At the r²SCAN level, RbFeN2 in Fd-3m shows an energy of formation of 0.00 eV/atom.

According to r²SCAN, Rb4Au7Sn2 in R-3m, No. 166 has an energy of formation of -0.39 eV/atom.

At the r²SCAN level, MoON in Pmmn shows an energy of formation of -0.91 eV/atom.

At the r²SCAN level, antiperovskite Rb3AuO in Pm-3m shows an energy of formation of -0.75 eV/atom.

According to HSE06+D3, AgBiTeSe in R3m, No. 160 has an energy of formation of -0.26 eV/atom.

At the r²SCAN level, alpha-gallium oxyhydroxide in Pnma, No. 62 shows an energy of formation of -1.71 eV/atom. When it is measured, the formation enthalpy is -705.1 kJ/mol (powder, from solubility measurements and heat-capacity entropy).

According to r²SCAN, Ti5ON4 in R-3m, No. 166 has an energy of formation of -2.09 eV/atom.

According to r2SCAN+U, CuNi4O5 in P-1, No. 2 has an energy of formation of -1.12 eV/atom.

According to r²SCAN, zinc diarsenide in C2221, No. 20 has an energy of formation of -0.18 eV/atom. As measured, ZnAs2 (P21/c) has a formation enthalpy of -73.61 kJ/mol, or -0.2543 eV/atom (emf of a molten-salt cell).

At the r2SCAN+rVV10 level, KAuH3 in Cmmm shows an energy of formation of -0.18 eV/atom.

At the r²SCAN level, PdPo in P63/mmc, No. 194 shows an energy of formation of -0.28 eV/atom.

At the r²SCAN level, Ac4IrCSeI in Pm, No. 6 shows an energy of formation of -1.17 eV/atom.

At the HSE06+D3 level, yttrium scandate in R-3, No. 148 shows an energy of formation of -3.77 eV/atom.

According to r2SCAN+rVV10, Na3Li2CaNbNiAs4 in P1, No. 1 has an energy of formation of -0.75 eV/atom.

According to r²SCAN, KBaYWO6 in F-43m, No. 216 has an energy of formation of -3.00 eV/atom.

At the GGA-PBEsol level, Ti4Ir3 in C2/m, No. 12 shows an energy of formation of -0.77 eV/atom.